CdZnS2 (100) surface (space group P-4m2, No. 115), 17.7 Å film | HSE | theoretical min. direct gap: 2.683 eV
KLiTlSb (11-20) surface (space group R3m, No. 160), 9.4 Å film | GGA-PBEsol | theoretical min. direct gap: 0.586 eV
Cs2ThCl6 (111) surface (space group Fm-3m, No. 225), 18.5 Å film | r2SCAN+rVV10 | theoretical min. direct gap: 5.341 eV
Cu2CdGeS3Se (010) surface (space group Cm, No. 8), 11.7 Å film | HSE03 | theoretical min. direct gap: 1.815 eV
Ag2SiSe3 (100) surface (space group Cmc2_1, No. 36), 18.0 Å film | HSE | theoretical min. direct gap: 2.009 eV
Si2CGe (space group Cm), (010) surface, 6.6 Å film | HSE | theoretical min. direct gap: 0.935 eV
BeZnTe2 (space group Cm, No. 8) | HISS | theoretical min. direct gap: 3.324 eV | reciprocal of the direction-averaged inverse hole effective mass: 0.292 m_0
Ca2PbSnO6 (space group P2_1/c, No. 14) | HSEsol | theoretical min. direct gap: 2.760 eV
CsRbTlBi, (010) film, about 9 Å thick (on the ordered crystal's own axes), with Na for the outermost Rb | GGA-PBEsol (remark: doubtful: the gap is so narrow that the bands may be crossed or inverted) | theoretical min. direct gap: 0.511 eV
MgCd4Se2Te3 (11-20) surface (space group R3m, No. 160), 8.9 Å film | r²SCAN | theoretical min. direct gap: 1.914 eV
LiN3 (11-20) surface (space group R-3m, No. 166), 9.7 Å film | WC | theoretical min. direct gap: 3.517 eV
InAl3PAs3 (11-20) surface (space group P3m1, No. 156), 10.1 Å film | HISS | theoretical min. direct gap: 2.415 eV
MgZnO2 (100) surface (space group Pna2_1, No. 33), 5.7 Å film | GGA-PBEsol | theoretical min. direct gap: 2.224 eV; vs measured: MgZnO2 (alloy, P63mc): band gap 4.5 eV (film)
Sc3InN4 (100) surface (space group Pmmn, No. 59), 8.0 Å film | HSE | theoretical min. direct gap: 0.515 eV
KO3Br (space group R3m, No. 160) | r²SCAN | theoretical min. direct gap: 4.062 eV
Ag2PdSnF8 (space group P-1, No. 2) | GGA-PBEsol | theoretical min. direct gap: 0.862 eV
In3Ga2AsSb4 (100) surface (space group Imm2, No. 44), 4.4 Å film | AM05 | theoretical min. direct gap: 0.962 eV
BaCdAsF (space group P4/nmm) | r²SCAN | theoretical min. direct gap: 1.299 eV
MgSbSe2I (100) surface (space group C2/m, No. 12), 13.2 Å film | GGA-PBEsol | theoretical min. direct gap: 0.929 eV
FrCdP (100) surface (space group P4/nmm, No. 129), 6.7 Å film | HSEsol+SOC | theoretical min. direct gap: 0.866 eV
Sn2PtS6 (space group R-3), sheet, 2 layers | sX-LDA | theoretical min. direct gap: 2.375 eV
In2AlNAs2 (100) surface (space group I-4m2, No. 119), 4.0 Å film | HSEsol | theoretical min. direct gap: 1.189 eV
Cd3ZnS2Te2 (11-20) surface (space group P3m1, No. 156), 8.5 Å film | HSE | theoretical min. direct gap: 2.426 eV
LaCoN3 (100) surface (space group P-1, No. 2), 12.1 Å film | HSE | theoretical min. direct gap: 1.670 eV
PdSe6I2 (space group P-1), sheet, 1 layer | HSE03 | theoretical min. direct gap: 2.049 eV
RbHgF2Br (space group P21/m), (010) surface, 4.8 Å film | HSE12s | theoretical min. direct gap: 4.384 eV
Ca2SCl2 (space group R-3m), sheet, 2 layers | HSE06+D3 | theoretical min. direct gap: 5.481 eV
FrYO2 (space group P6_3/mmc, No. 194) | r2SCAN+D3(BJ) | theoretical min. direct gap: 3.500 eV
Rb4KI5 (space group I4/mmm, No. 139) | DFT-LDA | theoretical min. direct gap: 3.451 eV
AcFBrI (space group R3m, No. 160), free-standing 2D crystal, 1 layer | HSE06+D3(BJ) | theoretical min. direct gap: 4.678 eV | reciprocal of the direction-averaged inverse hole effective mass: 0.686 m_0
RbKSe5 (space group Cm, No. 8) | HISS | theoretical min. direct gap: 2.218 eV | reciprocal of the direction-averaged inverse hole effective mass: 0.539 m_0
Rb2Au2SeTe (010) surface (space group Amm2, No. 38), 10.5 Å film | HSE (remark: doubtful: the cells may differ in a second way, such as a distortion that only some of them made, so their differences needn't come from the stated change) | theoretical min. direct gap: 2.459 eV